Simulation summary

| formula | space group | system | measured | functional | remark | result |
|---|---|---|---|---|---|---|
| Hf₃MoN₄ | Pmn2₁ | - | - | DFT (LDA) | - | ΔEf -1.57 eV atom⁻¹ |
| Janus PtSSe | P3m1 | sheet, 3 layers | - | rev-vdW-DF2 | doubtful | EA 5.82 eV |
| MnP-type NiSi | Pnma | (010) face, d_slab = 6.8 Å | - | CHGNet 0.3.0 (machine-learned potential) | - | surface energy 1.33 J m⁻² |
| LiSr2Ge3 | Pnnm | - | - | DFT-r2SCAN | - | DOS near EF (about ±0.4 eV) 0.203 states/eV per atom |
| PbSnS₂ | P2₁/m | - | - | LDA (VWN) | doubtful: the cells may differ in a second way, such as a distortion that only some of them made, so their differences needn't come from the stated change | theoretical Eg^dir 0.738 eV |
| Sc₂AlN₃ | Cmc2₁ | - | - | DFT-PBEsol | - | unit cell dimension a 10.65 Å; unit-cell edge length b 6.136 Å; c-axis lattice parameter 4.453 Å; mass per unit volume 3.628 g/cm^3; mean distance to the closest neighbouring atom 1.964 Å; shortest nearest-neighbor distance 1.883 Å |
| GaAlNAs | P3m1 | (11-20) surface, 5.3 Å film | - | DFT-PBEsol | - | E_vac − E_VBM 5.03 eV |
| TiNbO₄ | I4̄m2 | (100) face, d_slab = 5.9 Å | - | DFT-PBE | - | DOS near EF (about ±0.2 eV) 0.324 states/eV per atom; spin polarization near the Fermi level 25.53 %; maximum local spin moment 0.318 Bohr magnetons |
| rock-salt MgTe | - | (110) face, d_slab = 16.7 Å | bulk MgTe (F-43m): band gap 3.6 eV | PBE0@PBE | - | theoretical Eg^dir 1.829 eV |
| beta-Si₃N₄ | P6₃/m | Ga replacing Si, site fraction 1/12 | - | DFT-r2SCAN | - | unit cell dimension a 7.659 Å; c-axis lattice parameter 2.923 Å; ⟨d⟩ from the doped site to its 4 NNs 1.873 Å; volume change per atom 2.341 % |
| TiZr2S6 | - | sheet | - | DFT-HSE06 | - | EA 5.27 eV |
| TaVP₂ | Imm2 | - | - | PET-OMat-S (machine-learned potential) | - | atomic volume 14.7 Å3/atom |
| Cu₃Pt | Pm3̄m | - | band gap 0 eV (ordered L1_2, metallic, no gap) | DFT-PBEsol | - | theoretical band gap Eg 0.00 eV |
| MgZn3O4 | Pmm2 | N substituting for O (next to 2 Mg and 2 Zn), 25% N | - | HSEsol | - | theoretical energy of the lowest unoccupied state relative to the highest occupied state 0.000 eV |
| TiCd | P4/nmm | - | - | DFT-r2SCAN | doubtful: it includes the strain energy of another functional's geometry | ΔEf -0.07 eV atom⁻¹ |
| InGaTe₂ | R3̄m | (112̄0) face, d_slab = 4.2 Å | - | DFT-PBEsol | - | EA 4.78 eV |
| SiO₂ | I4̄m2 | Bi replacing Si (site 2 of 2), 20% Bi doping | - | DFT-PBEsol | - | total spin moment per cell 1 Bohr magnetons; maximum local spin moment 0.140 Bohr magnetons |
| cubic double perovskite Ba₂YNbO₆ | - | (110) face, d_slab = 11.9 Å | - | DFT-r2SCAN | - | E_vac − E_VBM 5.41 eV |
| Ga3AlN3P | Cm | - | - | r2SCAN+rVV10 | doubtful | mh* (harmonic average over directions) 0.376 mₑ |
| VOCl | Pmmn | - | a = 3.77, b = 3.297, c = 7.907 Å (orthorhombic Pmmn, paramagnetic, 150 K, neutron powder diffraction, on the paper's own axes) | rev-vdW-DF2 | - | unit cell dimension a 3.324 Å; unit-cell edge length b 3.760 Å; c-axis lattice parameter 7.771 Å |
| AlSi₂TaO₈ | I4̄m2 | - | - | SevenNet-0 (machine-learned potential) | - | atomic volume 10.0 Å3/atom |
| Ga₂S₃ | Imm2 | (100) face, d_slab = 5.4 Å | - | PBEsol+D3 | - | E_vac − E_VBM 5.95 eV |
| BN | P6̄m2 | - | BN (hexagonal, P63/mmc): formation enthalpy -252.5 kJ/mol (298 K) | rev-vdW-DF2 | - | ΔEf -1.35 eV atom⁻¹ |
| Ti3Co3GeSi2 | P-62m | - | - | LAK | doubtful: it includes the strain energy of another functional's geometry | ΔEf -0.51 eV atom⁻¹ |
| TiCu₂ | - | (001) surface slab, thickness ≈ 9 Å, indices referred to the ordered cell, Co substituted for the outermost Cu | - | DFT-PBEsol | - | E_vac − EF 4.32 eV |
| 6H-CdI₂ | P3̄m1 | isolated sheet, 2-layer | - | HSE06+D3(BJ) | - | E_vac − E_VBM 6.93 eV |
| BiSbTe3 | - | neutral Te vacancy (next to 1 Bi and 2 Sb) in a sheet, 20-atom cell | - | DFT-PBEsol | - | out-of-plane distance between the outermost atoms 7.368 Å; average outward displacement of the defect's nearest neighbors -0.053 Å; maximum atomic displacement in the host lattice 0.116 Å |
| MoCrSi₂ | P2₁ | (001) face, d_slab = 4.7 Å | - | DFT-PBEsol | doubtful: the average over energy may be far from the value at the Fermi level itself, and can even change the other way | DOS near EF (about ±0.2 eV) 0.853 states/eV per atom |
| Ba₂F₂BrCl | P4mm | - | - | DFT-PBE | - | theoretical width of the largest electronic gap close to EF 5.512 eV; theoretical energy of the lowest unoccupied state relative to the highest occupied state 5.512 eV |
| CdHgSTe | Pmm2 | - | - | revPBE | - | theoretical energy of the lowest unoccupied state relative to the highest occupied state 0.000 eV |
| SnPbGeSiO₈ | Pmmm | - | - | MACE-MPA-0 (machine-learned potential) | - | Voigt–Reuss–Hill shear modulus 83.33 GPa; Young's modulus (Voigt–Reuss–Hill average) 216.5 GPa; highest Γ-point phonon frequency of the simulation cell 773.3 cm^-1; Poisson's ratio (Voigt–Reuss–Hill average) 0.299; aggregate compressional wave velocity VP 6.559 km s⁻¹; isotropic aggregate VS 3.512 km s⁻¹ |
| AgTaO₃ | R3̄c | neutral antisite Ag on the Ta sublattice, 30 atoms per supercell, pure elements as reference | - | DFT-PBE | - | E_form 11.38 eV |